DFT (r2SCAN) predicts that TiNbMo2 (Imm2) (+1.6% uniaxial strain along [100]) has a volume per atom of 16.4 A^3/atom.
DFT (PBE) gives orthorhombic Ba<sub>2</sub>BiNbO<sub>6</sub> (Amm2) a volume per atom of 17.6 A^3/atom.
DFT (PBEsol) gives orthorhombic Fe<sub>3</sub>Co<sub>3</sub>Ni<sub>2</sub> (Pmmm) a volume per atom of 10.7 A^3/atom.
DFT (PBE) gives SiC (Pm) a volume per atom of 10.6 A^3/atom. Experimentally, SiC (24-layer polytype, R3m) has a volume of 10.37 Å³/atom (diffraction).
DFT (PBE) gives hexagonal BaZrSe<sub>3</sub> (P6<sub>3</sub>/mmc) a volume per atom of 29.1 A^3/atom.
PET-OMat-S (machine-learned potential) gives Ba2CrMnO6 (P-3m1) (+2% biaxial strain in the (0001) plane) a volume per atom of 15.0 A^3/atom.
PBEsol+D3(BJ) predicts that matlockite-type BaFBr (P4/nmm) has a volume per atom of 23.8 A^3/atom. In the lab, BaFBr (P4/nmm) shows a volume of 25.20 Å³/atom (diffraction).
DFT (PBE) gives orthorhombic TbVB<sub>4</sub> (Pbam) a volume per atom of 10.1 A^3/atom.
DFT (PBEsol) predicts that monoclinic ordered Si<sub>2.5</sub>Ge<sub>0.5</sub>N<sub>4</sub> (Pm) has a volume per atom of 10.9 A^3/atom.
DFT (PBEsol) predicts that Pd2Ge (P63/mmc) (at 7.5 GPa) has a volume per atom of 14.1 A^3/atom.
PET-OMat-S (machine-learned potential) gives HfTaSi2 (R-3m) a volume per atom of 18.0 A^3/atom.
PET-OMat-S (machine-learned potential) gives orthorhombic HfWO<sub>5</sub> (Pmn2<sub>1</sub>) (-1% biaxial strain in the (010) plane) a volume per atom of 14.4 A^3/atom.
DFT-LDA gives orthorhombic Si<sub>4</sub>C<sub>3</sub>Ge (Pmm2) (at 4 GPa) a volume per atom of 12.7 A^3/atom.
DFT (PBE) gives monoclinic Y<sub>9</sub>Sc<sub>2</sub>InN<sub>12</sub> (C2/m) (+1% uniaxial strain along [001]) a volume per atom of 14.2 A^3/atom.
PET-MAD-S 1.6 (machine-learned potential) gives SnGe5Si10 (P1) a volume per atom of 21.7 A^3/atom.
MS2 predicts that hexagonal NbN (P6<sub>3</sub>mc) has a volume per atom of 13.0 A^3/atom. In the lab, NbN (Fm-3m) shows a volume of 10.52 Å³/atom (diffraction).
PET-OMat-S (machine-learned potential) gives orthorhombic ordered Mg<sub>0.5</sub>Cd<sub>0.5</sub>B<sub>2</sub>H<sub>8</sub> (Cmm2) a volume per atom of 9.3 A^3/atom.
SevenNet-l3i5 (machine-learned potential) gives HfSi3C4 (P3m1) (at 6 GPa) a volume per atom of 11.5 A^3/atom.
PET-MAD-S 1.6 (machine-learned potential) predicts that monoclinic In<sub>2</sub>AlPAs<sub>2</sub> (Cm) (-0.8% uniaxial strain along [010]) has a volume per atom of 25.4 A^3/atom.
PET-OMat-S (machine-learned potential) predicts that orthorhombic FeMnPdNi (Pmmm) (-1% uniaxial strain along [010]) has a volume per atom of 12.9 A^3/atom.
DFT-LDA predicts that trigonal In<sub>3</sub>Al<sub>3</sub>PSb<sub>5</sub> (P3m1) has a volume per atom of 29.6 A^3/atom.
DFT (PBEsol) predicts that Mo3CrCN3 (Pm) (at 3 GPa) has a volume per atom of 9.4 A^3/atom.
DFT (PBEsol) gives FeCo2NiB2 (Cm) a volume per atom of 8.5 A^3/atom.
DFT (PBEsol) predicts that L10 NiFe (P4/mmm) has a volume per atom of 10.8 A^3/atom. In experiments on it, the volume is 11.49 Å³/atom (diffraction).